Crystal	Space group	Functional	ε(0)	experiment
KNO3	Pmmn	DFT-r2SCAN	6.9	KNO3 (Pnma): static permittivity 4.37 (powder, 293 K, radio-frequency dielectric measurement)
rubidium copper titanium telluride RbCuTiTe3	C2221	DFT-r2SCAN	11.3	-
KNaSe2S	P21	r2SCAN+rVV10	11.2	-
Nd2TiO2Se3	C2221	DFT-r2SCAN	24.5	-
Zr(OH)2F2·5H2O	P-1	r2SCAN+rVV10	5.7	-
ordered Ba0.5Sr0.5TiN2	P4mm	DFT-r2SCAN	28.4	-
beryllium aluminum sulfide Be2Al2S5	C2	DFT-r2SCAN	7.3	-
neodymium protactinium oxide NdPaO4	I41/amd	DFT-r2SCAN	25.3	-